Computed values

DFT (r2SCAN) gives a chlorine-for-oxygen substitution (next to 1 Ge) in melilite-type Ba₂Ge₂MgO₇ (on 1 of 14 sublattice sites) a theoretical max. energy gap near E_F of 2.756 eV and a theoretical ε(lowest unoccupied) − ε(highest occupied) of 0.659 eV. B1WC gives neutral arsenic on the magnesium site (site 1 of 3) in As₃CdCsMg₃ (Pmm2) (32 atoms/cell) (remark: doubtful: the moment doesn't fit the electron count, so bands are partly filled on this k-mesh) a theoretical max. energy gap near E_F of 0.361 eV, a theoretical ε(lowest unoccupied) − ε(highest occupied) of 0.000 eV, a total magnetic moment per cell of 0.750 μ_B and a largest atomic spin magnetic moment of 0.175 μ_B. hybrid DFT (HSE06) gives ordered AlP₀.₂Sb₀.₈ (Cm) a theoretical max. energy gap near E_F of 1.345 eV and a theoretical ε(lowest unoccupied) − ε(highest occupied) of 1.345 eV. HSEsol predicts that PoRa (Fm-3m) has a theoretical max. energy gap near E_F of 2.041 eV and a theoretical ε(lowest unoccupied) − ε(highest occupied) of 2.041 eV. GW (G0W0 from r²SCAN) gives In2Si2O7 (C2/m) a theoretical max. energy gap near E_F of 5.253 eV and a theoretical ε(lowest unoccupied) − ε(highest occupied) of 5.253 eV. DFT (r2SCAN) gives a titanium-for-zinc substitution in kesterite Cu₂GeS₄Zn (on 1 of 4 sublattice sites) a theoretical max. energy gap near E_F of 0.453 eV and a theoretical ε(lowest unoccupied) − ε(highest occupied) of 0.000 eV. When undoped Cu2GeS4Zn (kesterite, I-4) is measured, the optical gap is 1.85 eV (powder, 298 K, direct-transition Tauc plot, synthesized with 5% sulfur excess, diffuse reflectance). DFT (PBEsol) gives Se substituting for In in wolframite-type InVO4 (P2/c) (1 in 8) a theoretical max. energy gap near E_F of 1.723 eV and a theoretical ε(lowest unoccupied) − ε(highest occupied) of 0.000 eV. DFT (PBEsol) gives the neutral cadmium vacancy (site 4 of 7) in Cd₇SSe₂Te₄ (Cm) (28 atoms/cell) (remark: doubtful: the moment doesn't fit the electron count, so bands are partly filled on this k-mesh) a theoretical max. energy gap near E_F of 0.630 eV and a theoretical ε(lowest unoccupied) − ε(highest occupied) of 0.000 eV. SG4 predicts that neutral interstitial lithium in Cd₆MgTe₇ (Imm2) (28 atoms/cell) has a theoretical max. energy gap near E_F of 0.784 eV and a theoretical ε(lowest unoccupied) − ε(highest occupied) of 0.000 eV. hybrid DFT (HSE06) gives neutral aluminum on the arsenic site (site 6 of 7) in Al₅As₇Ga₃Sb (Cm) (32 atoms/cell) (remark: doubtful: the moment doesn't fit the electron count, so bands are partly filled on this k-mesh) a theoretical max. energy gap near E_F of 0.557 eV, a theoretical ε(lowest unoccupied) − ε(highest occupied) of 0.000 eV, a total magnetic moment per cell of 1 μ_B and a largest atomic spin magnetic moment of 0.078 μ_B. hybrid DFT (HSE06) predicts that W substituting for Mo in YMoN3 (C2/c) (1 in 8) has a theoretical max. energy gap near E_F of 3.028 eV and a theoretical ε(lowest unoccupied) − ε(highest occupied) of 3.028 eV. DFT (LDA) gives ZrGeO4 (I41/a) a theoretical max. energy gap near E_F of 3.867 eV and a theoretical ε(lowest unoccupied) − ε(highest occupied) of 3.867 eV. hybrid DFT (HSE06) predicts that ordered In₀.₇₅Ga₀.₂₅As (R3m) has a theoretical max. energy gap near E_F of 0.329 eV and a theoretical ε(lowest unoccupied) − ε(highest occupied) of 0.329 eV. As measured, In0.75Ga0.25As (alloy, F-43m) has a band gap of 0.57 eV (13 K, photoluminescence). hybrid DFT (HSE06) gives C₆Cs₂FeMgN₆ (Fm-3m) a theoretical max. energy gap near E_F of 5.824 eV and a theoretical ε(lowest unoccupied) − ε(highest occupied) of 5.824 eV. evGW0@r²SCAN gives a zinc-for-sulfur substitution (3-fold site) in AsS₂Sb₂ (C2/m) (25% Zn doping) a theoretical max. energy gap near E_F of 0.672 eV and a theoretical ε(lowest unoccupied) − ε(highest occupied) of 0.672 eV. r²SCAN+rVV10 gives Te substituting for Sb (site 2 of 2) in a sheet of InSbSe (1 in 12) a theoretical max. energy gap near E_F of 1.520 eV and a theoretical ε(lowest unoccupied) − ε(highest occupied) of 0.000 eV.